Relaxed structures from a DFT study of Ba on In's site in ZnInGaO4 (R3m); ordered model

They can include metastable forms, forms that only their symmetry keeps from distorting, and reference structures, such as a clean host or a free molecule. Many lattices were held, and may come from another functional.

A supercell with the defect (1 Ba, 9 Ga, 8 In, 36 O and 9 Zn atoms, charge -1), relaxed in r2SCAN:
63
Lattice="-4.9757 -8.6182 0 -9.9514 0 0 3.3171 -3.8303 -8.603" pbc="T T T"
Zn -9.949 -9.583 -8.586
Zn -3.323 -3.823 -8.585
Zn -3.309 -9.658 -8.521
Zn -5.043 -6.654 -8.521
Zn -1.589 -6.662 -8.538
O -3.308 -7.655 -8.144
O -5.014 -10.556 -8.032
O -1.621 -10.575 -7.979
O -8.294 -10.533 -8.045
O -6.674 -7.681 -8.031
O 0.03 -7.677 -8.016
O -1.659 -4.753 -8.016
O 1.671 -4.78 -8.018
O -4.994 -4.733 -7.978
O -3.336 -9.564 -6.172
O -4.974 -6.727 -6.172
Ga -8.284 -10.529 -6.078
Ga -4.995 -10.537 -6.077
O -9.929 -9.573 -6.097
O -6.639 -9.579 -6.109
Ga -9.941 -7.668 -6.055
Ga -6.646 -7.676 -6.077
Ga -3.318 -7.662 -6.096
O -8.292 -6.713 -6.098
O -1.665 -6.708 -6.131
Ga -1.658 -4.776 -6.055
O -3.303 -3.813 -6.097
O -0.008 -3.825 -6.099
Ga -11.6 -10.528 -6.024
Ga -8.308 -4.797 -6.028
Ga -4.966 -4.783 -6.024
O -6.647 -3.838 -5.94
O -6.626 -7.676 -4.152
O -0.009 -1.9 -4.152
O -11.62 -10.311 -4.142
O -9.971 -7.651 -4.117
O -3.311 -7.657 -4.14
O -8.482 -4.897 -4.127
O -4.789 -4.908 -4.142
O -1.66 -4.81 -4.117
O -3.297 -1.904 -4.144
In -6.633 -9.575 -3.036
In -13.292 -9.546 -3.039
In -9.929 -9.549 -3.045
In -11.616 -6.707 -3.017
In -8.302 -6.733 -3.038
In -4.962 -6.738 -3.04
In -9.983 -3.823 -3.037
In -3.282 -3.824 -3.045
Ba -6.636 -3.831 -2.656
O -8.286 -8.618 -1.986
O -4.977 -8.619 -1.983
O -9.965 -5.753 -1.957
O -1.656 -2.867 -1.986
O -11.612 -8.61 -1.946
O -3.311 -5.752 -1.946
O -6.627 -6.171 -1.828
O -8.657 -2.654 -1.828
O -4.609 -2.661 -1.846
Zn -8.286 -8.623 -0.02
Zn -4.981 -8.62 -0.025
Zn -9.962 -5.75 -0.004
Zn -1.66 -2.862 -0.02

A supercell with the defect (1 Ba, 25 Ga, 24 In, 100 O and 25 Zn atoms, charge -1), relaxed in r2SCAN:
175
Lattice="-8.2929 -4.7879 8.603 0 9.5758 8.603 -8.2929 4.7879 -8.603" pbc="T T T"
Zn -8.293 4.788 -8.581
Ga -9.97 3.82 -6.026
Ga -6.616 3.82 -6.026
O -8.293 4.788 -5.955
Ga -8.293 6.724 -6.026
O -10.164 3.708 -4.138
O -6.422 3.708 -4.138
O -8.293 6.948 -4.138
In -13.275 1.912 -3.022
In -9.976 1.857 -3.045
In -6.61 1.857 -3.045
In -3.311 1.912 -3.022
In -11.673 4.796 -3.045
In -4.913 4.796 -3.045
In -9.99 7.711 -3.045
In -6.596 7.711 -3.045
In -8.293 10.541 -3.022
Ba -8.293 4.788 -2.689
O -11.628 2.862 -1.96
O -4.957 2.862 -1.96
O -8.293 8.64 -1.96
O -8.293 2.422 -1.851
O -10.342 5.971 -1.851
O -6.244 5.971 -1.851
Zn -13.271 -0.008 0.018
Zn -3.315 -0.008 0.018
Zn -14.936 2.875 0.018
Zn -11.621 2.866 -0.003
Zn -4.964 2.866 -0.003
Zn -1.65 2.875 0.018
Zn -8.293 8.631 -0.003
Zn -9.957 11.497 0.018
Zn -6.628 11.497 0.018
Zn -8.293 2.787 0.053
Zn -10.026 5.789 0.054
Zn -6.56 5.789 0.054
O -8.293 4.788 0.448
O -13.274 1.912 0.55
O -3.311 1.912 0.55
O -8.293 10.54 0.55
O -9.99 1.881 0.579
O -6.596 1.881 0.579
O -11.659 4.772 0.579
O -4.927 4.772 0.579
O -9.962 7.711 0.579
O -6.624 7.711 0.579
O -8.293 2.88 2.446
O -9.945 5.742 2.446
O -6.641 5.742 2.446
Ga -11.602 -0.961 2.534
Ga -8.293 -0.964 2.526
Ga -4.983 -0.961 2.534
O -13.241 0.012 2.484
O -9.942 -0.01 2.525
O -6.644 -0.01 2.525
O -3.345 0.012 2.484
Ga -13.257 1.922 2.519
Ga -9.958 1.907 2.531
Ga -6.627 1.907 2.531
Ga -3.328 1.922 2.519
O -14.903 2.891 2.485
O -11.6 2.878 2.514
O -4.985 2.878 2.514
O -1.683 2.891 2.485
Ga -14.927 4.796 2.534
Ga -11.621 4.786 2.531
Ga -8.293 4.788 2.482
Ga -4.965 4.786 2.531
Ga -1.659 4.796 2.534
O -13.273 5.759 2.525
O -3.313 5.759 2.525
Ga -13.274 7.664 2.526
Ga -9.955 7.671 2.531
Ga -6.63 7.671 2.531
Ga -3.311 7.664 2.526
O -11.624 8.615 2.525
O -8.293 8.607 2.514
O -4.962 8.615 2.525
Ga -11.617 10.529 2.534
Ga -8.293 10.52 2.519
Ga -4.969 10.529 2.534
O -9.955 11.461 2.485
O -6.631 11.461 2.485
O -8.293 4.788 4.448
O -11.568 -0.969 4.489
O -8.293 -0.974 4.487
O -5.018 -0.969 4.489
O -13.239 1.932 4.456
O -9.93 1.924 4.469
O -6.656 1.924 4.468
O -3.347 1.932 4.456
O -14.916 4.83 4.489
O -11.591 4.802 4.469
O -4.994 4.802 4.468
O -1.669 4.83 4.489
O -9.954 7.637 4.468
O -6.631 7.637 4.468
O -13.283 7.669 4.487
O -3.303 7.669 4.487
O -11.641 10.503 4.489
O -8.293 10.499 4.456
O -4.944 10.503 4.489
In -11.601 2.878 5.547
In -4.985 2.878 5.547
In -8.293 8.608 5.547
In -8.293 -2.879 5.58
In -9.928 -0.005 5.555
In -6.658 -0.005 5.555
In -8.293 2.88 5.553
In -9.945 5.742 5.553
In -6.641 5.742 5.553
In -13.261 5.769 5.555
In -3.325 5.769 5.555
In -14.932 8.621 5.58
In -11.626 8.6 5.554
In -4.96 8.6 5.555
In -1.653 8.621 5.58
O -9.939 -1.919 6.642
O -6.647 -1.919 6.642
O -11.531 0.971 6.61
O -8.293 0.969 6.619
O -5.055 0.971 6.61
O -9.941 3.836 6.616
O -6.644 3.836 6.616
O -13.217 3.892 6.61
O -3.369 3.892 6.61
O -14.924 6.716 6.642
O -11.6 6.697 6.619
O -8.293 6.691 6.616
O -4.986 6.697 6.619
O -1.662 6.716 6.642
O -9.979 9.5 6.61
O -6.606 9.5 6.61
O -13.278 9.567 6.642
O -3.308 9.567 6.642
Zn -11.598 0.962 8.574
Zn -8.293 0.966 8.591
Zn -4.988 0.962 8.574
Zn -13.258 3.839 8.574
Zn -9.949 3.832 8.591
Zn -6.637 3.832 8.591
Zn -3.327 3.839 8.574
Zn -11.603 6.699 8.591
Zn -8.293 6.7 8.591
Zn -4.983 6.699 8.591
Zn -9.954 9.563 8.574
Zn -6.632 9.563 8.574
O -8.293 -2.887 9.203
O -9.943 0.014 9.162
O -6.643 0.014 9.162
O -11.605 2.875 9.155
O -8.293 2.879 9.163
O -4.98 2.875 9.155
O -13.253 5.746 9.162
O -9.946 5.743 9.163
O -6.639 5.743 9.163
O -3.333 5.746 9.162
O -14.94 8.626 9.203
O -11.602 8.604 9.162
O -8.293 8.613 9.155
O -4.983 8.604 9.162
O -1.646 8.626 9.203
O -8.293 0.965 11.124
Ga -8.293 2.874 11.142
O -9.948 3.833 11.119
O -6.638 3.833 11.119
Ga -9.95 5.745 11.142
Ga -6.635 5.745 11.142
O -11.603 6.699 11.124
O -8.293 6.699 11.119
O -4.982 6.699 11.124
O -8.293 2.88 13.099
O -9.945 5.742 13.099
O -6.64 5.742 13.099
O -8.293 4.788 15.252

A supercell with the defect (1 Ba, 9 Ga, 8 In, 36 O and 9 Zn atoms, charge -1), relaxed in HSE06:
63
Lattice="-4.9688 -8.6062 0 -9.9376 0 0 3.3125 -3.825 -8.6122" pbc="T T T"
Zn -9.934 -9.567 -8.597
Zn -1.594 -6.657 -8.562
Zn -3.316 -3.818 -8.597
Zn -3.306 -9.634 -8.54
Zn -5.029 -6.65 -8.54
O -3.302 -7.643 -8.141
O -1.622 -10.558 -7.979
O -8.281 -10.518 -8.045
O -5.004 -10.538 -8.033
O -6.661 -7.669 -8.032
O 0.024 -7.662 -8.017
O -1.655 -4.753 -8.017
O 1.67 -4.772 -8.017
O -4.987 -4.73 -7.979
O -3.334 -9.547 -6.168
O -4.966 -6.721 -6.168
Ga -8.272 -10.514 -6.08
Ga -4.987 -10.521 -6.079
O -9.912 -9.558 -6.101
O -6.63 -9.565 -6.107
Ga -9.927 -7.656 -6.057
Ga -6.636 -7.665 -6.078
Ga -3.314 -7.651 -6.091
O -8.279 -6.706 -6.102
O -1.664 -6.699 -6.12
Ga -1.656 -4.77 -6.057
O -3.295 -3.806 -6.101
O -0.01 -3.818 -6.102
Ga -11.584 -10.508 -6.029
Ga -8.299 -4.791 -6.032
Ga -4.954 -4.779 -6.029
O -6.636 -3.832 -5.931
O -11.603 -10.276 -4.153
O -6.617 -7.664 -4.153
O -4.763 -4.91 -4.152
O -0.008 -1.899 -4.153
O -9.953 -7.642 -4.116
O -3.308 -7.647 -4.134
O -8.486 -4.899 -4.136
O -1.657 -4.799 -4.116
O -3.294 -1.902 -4.146
In -6.623 -9.561 -3.049
In -13.273 -9.532 -3.043
In -9.913 -9.533 -3.049
In -11.599 -6.697 -3.027
In -8.291 -6.725 -3.04
In -4.953 -6.728 -3.043
In -9.97 -3.818 -3.04
In -3.275 -3.819 -3.049
Ba -6.626 -3.825 -2.736
O -11.595 -8.596 -1.956
O -8.271 -8.608 -1.995
O -4.972 -8.608 -1.993
O -9.952 -5.746 -1.967
O -3.304 -5.744 -1.956
O -1.653 -2.859 -1.995
O -4.622 -2.669 -1.869
O -6.617 -6.138 -1.849
O -8.624 -2.662 -1.849
Zn -8.275 -8.61 -0.02
Zn -4.973 -8.607 -0.027
Zn -9.947 -5.741 -0.007
Zn -1.658 -2.859 -0.02

A supercell with the defect (1 Ba, 9 Ga, 8 In, 36 O and 9 Zn atoms, charge -1), relaxed in PBEsol:
63
Lattice="-4.9748 -8.6167 0 -9.9497 0 0 3.3166 -3.8296 -8.5971" pbc="T T T"
Zn -9.947 -9.58 -8.582
Zn -3.322 -3.822 -8.582
Zn -3.308 -9.653 -8.516
Zn -5.04 -6.653 -8.515
Zn -1.591 -6.662 -8.536
O -3.308 -7.653 -8.141
O -5.013 -10.553 -8.028
O -1.619 -10.571 -7.976
O -8.293 -10.531 -8.044
O -6.672 -7.679 -8.028
O 0.03 -7.675 -8.014
O -1.658 -4.752 -8.014
O 1.67 -4.778 -8.016
O -4.991 -4.732 -7.976
O -3.335 -9.562 -6.17
O -4.972 -6.725 -6.17
Ga -8.283 -10.527 -6.075
Ga -4.994 -10.535 -6.072
O -9.927 -9.571 -6.093
O -6.638 -9.578 -6.106
Ga -9.938 -7.666 -6.052
Ga -6.645 -7.675 -6.072
Ga -3.317 -7.66 -6.091
O -8.29 -6.711 -6.094
O -1.665 -6.707 -6.13
Ga -1.657 -4.775 -6.052
O -3.301 -3.812 -6.094
O -0.006 -3.825 -6.095
Ga -11.597 -10.527 -6.018
Ga -8.304 -4.795 -6.022
Ga -4.965 -4.781 -6.018
O -6.645 -3.837 -5.94
O -11.618 -10.322 -4.136
O -6.624 -7.673 -4.147
O -3.31 -7.656 -4.135
O -9.969 -7.649 -4.113
O -8.468 -4.889 -4.121
O -4.799 -4.9 -4.136
O -1.659 -4.81 -4.113
O -3.297 -1.904 -4.14
O -0.008 -1.9 -4.147
In -6.631 -9.573 -3.033
In -13.287 -9.546 -3.037
In -9.927 -9.548 -3.045
In -11.614 -6.706 -3.014
In -8.3 -6.73 -3.036
In -4.961 -6.734 -3.037
In -9.979 -3.823 -3.036
In -3.282 -3.823 -3.045
Ba -6.634 -3.83 -2.648
O -8.284 -8.616 -1.984
O -4.975 -8.617 -1.98
O -9.961 -5.751 -1.957
O -1.654 -2.866 -1.984
O -11.609 -8.61 -1.947
O -3.311 -5.748 -1.947
O -6.625 -6.163 -1.828
O -8.649 -2.657 -1.829
O -4.613 -2.664 -1.847
Zn -8.283 -8.621 -0.02
Zn -4.98 -8.618 -0.023
Zn -9.96 -5.748 -0.005
Zn -1.66 -2.86 -0.02
